Calculated properties

compound & symmetry & measured & theory & result \\
\hline
defect chalcopyrite CdIn2Te4 & I-4 & volume 34.10 Å³/atom (diffraction) & a learned potential, at 300 K with vibrations, on a structure that the potential relaxed and DFT didn't & finite-temperature volume V at 300 K (MLIP, vibrations included) 34.53 Å³/atom \\
monoclinic RbAuBr$_{3}$ & C2/m, #12 & volume 33.93 Å³/atom (diffraction) & r²SCAN & cell volume per atom 34.2 Å³/atom \\
orthorhombic ScNiSi & Pnma, #62 & - & r²SCAN & net magnetic moment μ 0.00 Bohr magnetons per atom \\
LiAl(PO4)F & P-1 & - & HSE06 & calculated band gap 8.16 eV \\